Calculated properties

Mg6CdZnO8 (space group P2/m)
functional: HSE06+D3(BJ)
calculated largest spacing between adjacent energy levels near the Fermi level: 4.426 eV
calculated HOMO-LUMO energy gap ΔEHL: 4.426 eV

ordered Sn0.5Ge0.5O2 (space group P-42_1m, no. 113), (001) surface, 6.1 Å thick film
functional: DFT-PBE
valence band maximum below the vacuum level: 7.85 eV

ordered Mo0.5W0.5S2 (space group P-6m2, no. 187), neutral W_{Mo} defect, 24-atom supercell at +1.6% (0001) epitaxial strain
functional: HSE06@PBE
remark: doubtful: the step to a band edge, which was taken from another method's bands, may not hold here
calculated largest spacing between adjacent energy levels near the Fermi level: 1.268 eV
calculated HOMO-LUMO energy gap ΔEHL: 1.268 eV
experiment: undoped Mo0.5W0.5S2 (alloy, P63/mmc): band gap = 1.4 eV (photoluminescence at ambient conditions)

NiSi2 (space group I4/mcm), (100) surface, 5.5 Å film
functional: DFT-PBEsol
avg. NN distance rNN: 2.271 Å
slab thickness d between the centres of the outermost atoms: 4.176 Å
shortest interatomic distance: 2.266 Å

Si2CGe (space group Pmn2_1, no. 31)
functional: DFT-PBEsol
a-axis length: 3.380 Å
unit-cell parameter b: 7.178 Å
c-axis length: 4.877 Å

TiSSe (space group P-6m2, no. 187)
functional: GFN1-xTB (tight binding)
remark: doubtful: it relaxed to a cell whose proportions differ from the given one's by over 8%
D(E) averaged from about 0.4 eV below to about 0.4 eV above EF: 0.884 states/eV per atom

rutile-type SiO2, (100) surface, 6.3 Å thick film
functional: RPBE+D3
calculated minimum vertical band gap: 4.688 eV
experiment: bulk SiO2 (P42/mnm): optical gap = 8.75 eV (single crystal, 290 K, optical absorption threshold)

CaHfO2F2 (space group R3m, no. 160), (11-20) surface, 5.5 Å thick film
functional: DFT-PBE
calculated minimum vertical band gap: 4.564 eV

SnGeSe4 (space group P-3m1), neutral Sn-on-Se antisite (next to 3 Sn), 24-atom cell, from the pure elements
functional: PBE+D3(BJ)
formation energy: 0.14 eV

Sn2W2S4TeSe3 (space group P3m1)
functional: PET-OMAD-S (machine-learned potential)
remark: doubtful: it includes the strain energy of another functional's geometry
ΔHf: -0.25 eV/atom

CaCl2-type CaBr2 (space group Pnnm, no. 58), (001) surface, 8.6 Å thick film
functional: hybrid DFT (HSE06)
calculated minimum vertical band gap: 5.692 eV

Pt2Sn3 (space group P63/mmc), (0001) surface, 19.5 Å film
functional: DFT (LDA)
remark: doubtful: it includes the strain energy of another functional's geometry
specific surface energy: 0.98 J/m^2

Al (space group Fm-3m), neutral Al vacancy, 36-atom cell
functional: DFT-PBEsol
average outward movement of the atoms coordinating the defect site: -0.055 Å
maximum atomic displacement in the host lattice: 0.056 Å

ordered ZnSe0.6Te0.4 (space group Imm2, no. 44)
functional: DFT-PBE
hole effective mass (harmonic mean over directions): 0.404 mₑ

RbK3Se2Br12 (space group P-4m2, no. 115)
functional: PBEsol+D3(BJ)
remark: doubtful: it includes the strain energy of another functional's geometry
energy relative to the composition-weighted average of K2SeBr6 and Rb2SeBr6 in their Fm-3m forms: 0.125 meV per atom

Pt2Mo-type VNi2, (010) surface, 8.8 Å thick film
functional: DFT-PBEsol
specific surface energy: 3.24 J/m^2

Si3C (space group P3m1)
functional: PET-OMat-S (machine-learned potential)
average volume per atom: 14.8 Å³ per atom

hexagonal GeSb4Te7 (space group P-3m1), neutral Sb vacancy (site 1 of 2), 36-atom cell
functional: rev-vdW-DF2
average outward movement of the atoms coordinating the defect site: -0.066 Å
maximum atomic displacement in the host lattice: 0.167 Å

Mg2Cd2HgTeSe4 (space group C2, no. 5), (100) surface, 4.8 Å thick film
functional: optB88-vdW
E_vac − E_CBM: 4.44 eV

ordered Sn0.5Si0.5O2 (space group C222_1, no. 20)
functional: PBE+D3(BJ)
remark: doubtful: it relaxed to a cell whose proportions differ from the given one's by over 8%
ΔHf: -1.98 eV/atom

ordered SiAs0.5P0.5, neutral As_{P} defect (site 1 of 3) in a sheet, 36-atom host supercell, chemical potentials taken from the elemental phases
functional: PET-OMat-S (machine-learned potential)
formation energy: 0.18 eV

SnPtSSe3 (space group P3m1), N substituting for S, 1 in 4
functional: rSCAN
remark: doubtful: it includes the strain energy of another functional's geometry
substitutional energy: 2.64 eV

ordered Ga0.5Al0.5N (space group P3m1, no. 156), (11-20) surface, 9.4 Å thick film
functional: PET-OMat-S (machine-learned potential)
specific surface energy: 1.95 J/m^2

Mn2CoNi (space group P4/mmm, no. 123)
functional: MACE-MPA-0 (machine-learned potential)
GH: 82.79 GPa
Young's modulus (Voigt–Reuss–Hill average): 212.1 GPa
C11: 215.5 GPa
C12: 142.9 GPa
C13: 125.8 GPa
C33: 231.1 GPa

Co3Pd (space group Imm2), (100) surface, 5.1 Å film
functional: DFT (LDA)
magnetic moment per atom: 1.42 μB/atom

C1b MnPtSb, (110) surface, 10.9 Å thick film
functional: DFT-PBE
D(E) averaged from about 0.2 eV below to about 0.2 eV above EF: 0.368 states/eV per atom
spin polarization near EF: 53.47 %
largest on-site spin moment: 3.838 Bohr magnetons

CaAl2PbSi (space group P3m1, no. 156), (11-20) surface, 6.5 Å thick film
functional: DFT-PBE
E_vac − E_CBM: 3.88 eV

rock-salt LiBr (space group Fm-3m, no. 225), (001) surface, 10.8 Å thick film
functional: HSE06@PBE
calculated minimum vertical band gap: 6.111 eV
experiment: bulk LiBr (NaCl structure, Fm-3m): band gap = 7.6 eV

Ta2NbGe3Si3 (space group C2, no. 5)
functional: DFT-PBEsol
a-axis length: 4.852 Å
unit-cell parameter b: 8.418 Å
c-axis length: 6.655 Å
mass density: 9.249 g/cm^3
avg. NN distance rNN: 2.600 Å
conventional unit cell angle β: 90.13 deg

cubic diamond (C)
functional: DFT-PBEsol
calculated E_gap: 4.10 eV
experiment: band gap = 5.6 eV (diamond, 0 K)

Sn4Ge3 (space group C2/m, no. 12), (001) surface, 12.3 Å thick film
functional: optB88-vdW
D(E) averaged from about 0.2 eV below to about 0.2 eV above EF: 0.422 states/eV per atom

MgCdZnO3 (space group P3m1, no. 156)
functional: MACE-MPA-0 (machine-learned potential)
GH: 58.44 GPa
Young's modulus (Voigt–Reuss–Hill average): 154.7 GPa
C11: 227.4 GPa
C12: 105.6 GPa
C13: 96.80 GPa
C33: 259.8 GPa